| Compound | Space group | Case | Functional | Remark | Result | lab value |
|---|---|---|---|---|---|---|
| NbSnS4 | P2/m | - | rVV10 | - | atomic volume 22.6 Å3/atom | - |
| monoclinic ordered Sn₀.₂₅Si₀.₇₅ | P2/m, monoclinic | - | r²SCAN | - | atomic volume 23.4 Å3/atom | - |
| 4H-Cu | - | - | PBEsol | - | atomic volume 11.4 Å3/atom | Cu (Fm-3m): volume = 11.79 Å³/atom (293 K, diffraction) |
| tetragonal Ca₂MgNSb | P4/mmm, tetragonal | - | optPBE-vdW | - | second-order elastic constant C44 62.94 GPa; Poisson's ratio from the Hill-averaged bulk and shear moduli 0.178; longitudinal acoustic velocity (polycrystalline average) 5.916 km s⁻¹; polycrystalline transverse sound velocity 3.702 km s⁻¹; elastic Debye temperature θD 439.8 K | - |
| monoclinic Ga₂ScAsS₃ | Cm, monoclinic | - | LDA | - | ΔEf -0.91 eV per atom | - |
| trigonal ordered In₀.₂₅Al₀.₇₅Sb₀.₂₅As₀.₇₅ | P3m1, trigonal | - | PBEsol | without LO-TO splitting | highest phonon wavenumber at q = 0 (without LO–TO splitting) 365 cm⁻¹ | - |
| rutile GeO₂ | P4₂/mnm, tetragonal | +2.25% shear strain between [001] and [110] | MS1 | - | strain energy 1.484 meV per atom; stress in shear 2.377 GPa | - |
| triclinic AgC₂SeSO₆F₆ | P1, triclinic | - | r²SCAN | - | density of states within about 0.4 eV of the Fermi energy 0.143 states/eV per atom | - |
| orthorhombic Mg₂Sc₃TiC₂Sn₂ | Fmmm, orthorhombic | - | SevenNet-0 (machine-learned potential) | - | Voigt–Reuss–Hill shear modulus 43.18 GPa; Hill Young's modulus EH 114.6 GPa; highest zone-center phonon frequency of the computed cell 569.9 cm⁻¹; energy relative to the composition-weighted average of MgSc₂CSn and MgTi₂CSn in their P4/mmm forms 0.015 meV per atom; Poisson's ratio from the Hill-averaged bulk and shear moduli 0.327; longitudinal acoustic velocity (polycrystalline average) 6.009 km s⁻¹ | - |
| tetragonal FeNi₃ | I4/mmm, tetragonal | - | PBEsol | without LO-TO splitting | highest phonon wavenumber at q = 0 (without LO–TO splitting) 282 cm⁻¹ | - |
| rhombohedral KY₂NbO₆ | R3, rhombohedral | - | LDA | doubtful | harmonic mean of the directional hole effective masses 2.523 m_0 | - |
| trigonal Cd₄Zn₂Se₅Te | P3m1, trigonal | - | PET-OMat-S (machine-learned potential) | - | bulk modulus B 44 GPa | - |
| tetragonal Ta₃ZrW₂ | P4/mmm, tetragonal | +2% uniaxial strain along [001] | r²SCAN+SOC | - | atomic volume 18.1 Å3/atom | - |
| BC8 Si | - | -1% biaxial strain in the (111) plane | modified Tersoff (force field) | - | atomic volume 18.0 Å3/atom | unstrained Si (Ia-3): volume = 18.26 Å³/atom (diffraction) |
| orthorhombic ordered Sc₀.₂₅In₀.₅Al₀.₂₅N | Cmmm, orthorhombic | -1% uniaxial strain along [001] | PET-MAD-S 1.6 (machine-learned potential) | - | atomic volume 11.1 Å3/atom | - |
| tetragonal PbTiO₃ | P4mm, tetragonal | +3% biaxial strain in the (100) plane | HSE06 | - | calculated Eg (direct) 3.793 eV | - |
| InTlS2 | I4/mcm | - | r²SCAN | - | density of states within about 0.2 eV of the Fermi energy 0.166 states/eV per atom | - |
| ScTiMn4 | F-43m | -3% biaxial strain in the (111) plane, other dimensions held | r²SCAN | doubtful | magnetic moment per atom 0.55 Bohr magnetons per atom | - |
| trigonal Cu₃O | P3̄1m, trigonal | - | AM05 | - | density of states within about 0.2 eV of the Fermi energy 0.236 states/eV per atom | - |
| NbMoN | P4/nmm | +1% biaxial strain in the (001) plane | BLYP | - | density of states within about 0.2 eV of the Fermi energy 0.363 states/eV per atom; strain energy 4.682 meV per atom; average in-plane stress (σxx + σyy)/2 (tensile > 0) 5.264 GPa | - |
| LiVN2 | I-42d | - | r²SCAN | - | atomic volume 11.2 Å3/atom | - |
| NbNi8 | I4/mmm | - | PBEsol | - | atomic volume 11.0 Å3/atom | - |
| monoclinic LiVF₆ | C2/m, monoclinic | +1.2% uniaxial strain along [001] | r²SCAN | - | atomic volume 12.8 Å3/atom | - |
| monoclinic La₂YF₃Br₆ | C2/m, monoclinic | - | rev-vdW-DF2 | - | calculated band gap 3.40 eV | - |
| RbTlIn2Cl4 | P2/m | +1.2% biaxial strain in the (010) plane | HSE06 | - | calculated band gap 2.92 eV | - |
| tetragonal MgGa₂Si₂ | I4/mmm, tetragonal | - | MACE-MPA-0 (machine-learned potential) | without LO-TO splitting | highest phonon wavenumber at q = 0 (without LO–TO splitting) 241 cm⁻¹ | - |
| orthorhombic TaW₂MoP₄ | Amm2, orthorhombic | - | HSE06 | - | ΔEf -0.69 eV per atom | - |
| monoclinic ordered Ta₀.₅Nb₀.₅PtS₃Se | Cm, monoclinic | -1.5% biaxial strain in the (001) plane | rVV10 | - | density of states within about 0.4 eV of the Fermi energy 0.404 states/eV per atom; strain energy 3.044 meV per atom; average in-plane stress (σxx + σyy)/2 (tensile > 0) -1.659 GPa | - |
| orthorhombic TaW₃B₄ | Pmm2, orthorhombic | - | HSE06 | - | density of states within about 0.2 eV of the Fermi energy 0.295 states/eV per atom | - |
| rhombohedral K₃RbCdAs₂ | R3m, rhombohedral | - | PBEsol | - | elastic Debye temperature θD 159.4 K | - |
| trigonal ordered GaP₀.₅As₀.₃₇₅Sb₀.₁₂₅ | P3m1, trigonal | on the lattice of In8P4As3Sb | PET-MAD-S 1.6+D3(BJ) (machine-learned potential) | - | wavenumber of the lowest-lying optical phonon at the Brillouin zone centre (negative if imaginary) 30.39 cm⁻¹ | - |
| monoclinic ordered CdSiAs₀.₅P₁.₅ | C2, monoclinic | - | mBJ | - | harmonic mean of the directional hole effective masses 0.351 m_0 | - |